{"formula": "C15 LaRh2", "sg": "Fd-3m", "measured": "a = 7.64 Å (C15 Cu2Mg type)", "xc": "r2SCAN+rVV10", "unit cell dimension a [Å]": 7.618}
{"formula": "cubic TmPt2", "sg": "#227", "measured": "volume = 17.97 Å³/atom (diffraction)", "xc": "RPBE", "cell volume per atom [Å³ per atom]": 19}
{"formula": "monoclinic BeAl6O10 (beryllium hexaaluminate)", "sg": "#14", "xc": "PBE", "unit cell dimension a [Å]": 9.012, "length of lattice vector b [Å]": 13.965}
{"formula": "tetragonal FeGe2 (iron digermanide)", "sg": "#140", "measured": "ordered moment = 1.2 μB (for Fe)", "xc": "vdW-DF3-opt2", "site-resolved spin magnetic moment of Fe [μ_B]": 1.35}
{"formula": "W18O49", "sg": "P2/m", "measured": "formation enthalpy = -13800 kJ/mol, or -2.13 eV/atom (monoclinic)", "xc": "BEEF-vdW, with its ensemble's spread", "formation enthalpy [eV/atom]": -2.1}
{"formula": "K4Si23 clathrate", "measured": "volume = 20.24 Å³/atom (diffraction)", "xc": "vdW-DF-cx", "cell volume per atom [Å³ per atom]": 20}
{"formula": "NaVSi2O6 pyroxene", "xc": "r2SCAN+U", "theoretical lowest direct bandgap [eV]": 1.77}
{"formula": "ThOSe", "sg": "P4/nmm", "xc": "BEEF-vdW", "formation enthalpy [eV/atom]": -2.9}
{"formula": "C14 ScFe2", "xc": "PBEsol", "site-resolved spin magnetic moment of Sc [μ_B]": 0.28, "site-resolved spin magnetic moment of Fe [μ_B]": 1.47}
{"formula": "tetragonal potassium azide", "sg": "#140", "measured": "static permittivity = 6.9", "xc": "PBE+D3", "total (electronic + ionic) dielectric constant": 6}
{"formula": "zinc-blende ZnS", "measured": "refractive index = 2.25 (zincblende, at 10600 nm); ZnS (wurtzite, P63mc): size of the birefringence = 0.02", "xc": "PBEsol", "remark": "of the electrons alone, at long wavelengths", "index of refraction": 2.47, "birefringence": 0.000}
{"formula": "rhombohedral Ag5IO6 (silver orthoperiodate)", "sg": "#167", "case": "based on the r2SCAN crystal structure", "measured": "band gap = 1.4 eV (optical)", "xc": "G0W0 from r2SCAN, plus r2SCAN's shift by spin-orbit coupling", "theoretical lowest direct bandgap [eV]": 1.14}
{"formula": "orthorhombic Ba4B11O20F", "sg": "#36", "measured": "volume = 12.04 Å³/atom (296 K, diffraction)", "xc": "rev-vdW-DF2", "cell volume per atom [Å³ per atom]": 12}
{"formula": "GdScS3", "sg": "Pnma", "measured": "band gap = 2.1 eV (optical band gap)", "xc": "r²SCAN", "theoretical electronic band gap [eV]": 2.1}
{"formula": "Na2Ta4O11", "sg": "R-3c", "measured": "smallest direct gap = 4.5 eV (powder, UV-vis diffuse reflectance)", "xc": "RPBE", "theoretical lowest direct bandgap [eV]": 3.58}
{"formula": "wurtzite zinc oxide", "measured": "bulk modulus = 144 GPa (wurtzite, single crystal, average computed from measured stiffnesses)", "xc": "revPBE", "bulk modulus B [GPa]": 120}